{"compound": "Pt3Ga", "space_group": "P1", "system": "no spin", "method": "r2SCAN meta-GGA", "formation energy from the elements [eV/atom]": -0.4, "experiment": "Pt3Ga (Pm-3m): formation enthalpy = -165 kJ/mol (powder, direct synthesis calorimetry at 1373 K)"}
{"compound": "In5Ge3", "space_group": "P2_1/c", "method": "r2SCAN meta-GGA", "formation energy from the elements [eV/atom]": 0.0}
{"compound": "LaNdCo2", "space_group": "R3m", "method": "r2SCAN meta-GGA", "formation energy from the elements [eV/atom]": 0.0}
{"compound": "K4InTi4SbTe8", "space_group": "P3m1", "method": "DFT (PBEsol)", "formation energy from the elements [eV/atom]": -0.7}
{"compound": "Sr3NiO4", "space_group": "I4/mmm", "method": "r2SCAN+U", "formation energy from the elements [eV/atom]": -2.4}
{"compound": "ZrGa2", "space_group": "Imma", "system": "spin-paired calculation", "method": "r2SCAN meta-GGA", "formation energy from the elements [eV/atom]": -0.6}
{"compound": "Ga7B3", "space_group": "C2/m", "method": "r2SCAN meta-GGA", "formation energy from the elements [eV/atom]": 0.1}
{"compound": "Ge2SiP4", "space_group": "P-3m1", "method": "r2SCAN+rVV10", "formation energy from the elements [eV/atom]": 0.1}